Compound & Space group & Case & lab value & Functional & Volume [Å³ per atom] \\
\hline
zirconium carbide (Zr$_{6}$C) & P-31m, trigonal & - & - & MACE-MPA-0 (machine-learned potential) & 20.8 \\
C6H12O6Re2S2 & P-1 & at 8 GPa & C6H12O6Re2S2 (P-1) at ambient pressure: volume = 11.32 Å³/atom (173 K, diffraction) & rVV10 & 8.5 \\
cadmium zinc titanium selenide (CdZnTiSe$_{4}$) & I-4, tetragonal & - & - & DFT-PBEsol & 25.5 \\
Ga3AlPAs3 & P3m1 & -1% biaxial strain in the (10-10) plane & - & DFT-r2SCAN & 21.8 \\
KrF3 & P21/c & at 1 GPa & - & rVV10 & 15.6 \\
Hg4Sn4PNAs6 & P1 & - & - & SevenNet-0+D3(BJ) (machine-learned potential) & 26.1 \\
cesium potassium manganese selenide (CsK$_{2}$MnSe$_{4}$) & I-42m, tetragonal & - & - & DFT-r2SCAN & 36.9 \\
PbGe$_{2}$F$_{6}$ & C2/m, monoclinic & - & - & DFT-PBEsol & 16.8 \\
BaTiO3 & P63/mmc & - & BaTiO3 (R3m): volume = 12.84 Å³/atom (diffraction) & LDA+SOC & 13.7 \\
lead mercury tin sulfide (PbHgSnS$_{3}$) & P3m1, trigonal & - & - & DFT-r2SCAN & 24.0 \\
Nb-Co-Al compound Nb$_{2}$CoAl$_{3}$ & Cmmm, orthorhombic & - & - & DFT-r2SCAN & 15.3 \\
nickel germanide (NiGe) & C2/m, monoclinic & +1% isotropic strain within the (001) plane & unstrained NiGe (Pnma): volume = 13.40 Å³/atom (diffraction) & DFT-PBEsol & 13.3 \\
Ti-Ag compound Ti$_{2}$Ag & I4/mmm, tetragonal & -2.25% [001] uniaxial strain & - & MACE-MPA-0 (machine-learned potential) & 17.1 \\
Ga$_{6}$P$_{2}$AsSb$_{3}$ & P3m1, trigonal & -1% isotropic strain within the (0001) plane & - & DFT (LDA) & 23.8 \\
c-TiS$_{2}$ & - & -0.8% [001] uniaxial strain & unstrained TiS2 (C2/m): volume = 39.12 Å³/atom (diffraction) & DFT-r2SCAN & 19.6 \\
hafnium telluride (Hf$_{3}$Te$_{2}$) & I4/mmm, tetragonal & +1.5% [100] uniaxial strain & - & vdW-DF2 & 28.1 \\
Nb-W-Al compound NbW$_{2}$Al & I4$_{1}$/amd, tetragonal & - & - & DFT-r2SCAN & 16.1 \\
Bi$_{2}$Te$_{2}$ICl & P3m1, trigonal & - & - & PET-MAD-S 1.6+D3(BJ) (machine-learned potential) & 35.3 \\
C$_{6}$H$_{16}$ClN & P31c, trigonal & 0.5 GPa & C6H16ClN (P31c) at ambient pressure: volume = 8.60 Å³/atom (120 K, diffraction) & CHGNet 0.3.0+D3(BJ) (machine-learned potential) & 7.6 \\
Sr-Mg-La compound SrMg$_{2}$La & Fm-3m, cubic & - & - & DFT-PBEsol & 32.4 \\
orthorhombic CrB & - & - & volume = 8.50 Å³/atom (diffraction) & AM05 & 8.1 \\
V-Ru compound VRu$_{3}$ & P6$_{3}$/mmc, hexagonal & - & - & DFT-PBEsol & 13.2 \\
Al$_{4}$GaN$_{4}$As & I-4m2, tetragonal & - & - & DFT-PBEsol & 12.5 \\
HfV$_{2}$SiC$_{4}$ & P3m1, trigonal & - & - & PET-OMAD-S (machine-learned potential) & 11.9 \\
rhombohedral graphite (C) & R-3m, rhombohedral & 2 GPa & C (R-3m) at ambient pressure: volume = 8.74 Å³/atom (diffraction) & vdW-DF-cx & 8.2 \\
copper zirconium nitride (CuZrN$_{2}$) & P3m1, trigonal & - & - & DFT-PBEsol & 11.7 \\
CsCl-type SrS & - & 4.5 GPa & SrS (Fm-3m) at ambient pressure: volume = 27.27 Å³/atom (diffraction) & SevenNet-l3i5 (machine-learned potential) & 23.0 \\
Mn5Co3PtNi & P4mm & - & - & DFT-PBEsol & 12.0 \\
Ti2MnF9 & P-3m1 & - & - & DFT-HSE06 & 15.5 \\
C$_{7}$H$_{10}$O$_{5}$ & P1, triclinic & - & volume = 8.71 Å³/atom (100 K, diffraction) & rVV10 & 8.3 \\
V$_{2}$Sn$_{3}$S$_{6}$Se$_{4}$ & P3m1, trigonal & +2% [11-20] uniaxial strain & - & rev-vdW-DF2 & 22.2 \\
cesium sodium arsenide (CsNa$_{2}$As) & Fm-3m, cubic & - & - & DFT-HSE06 & 28.8 \\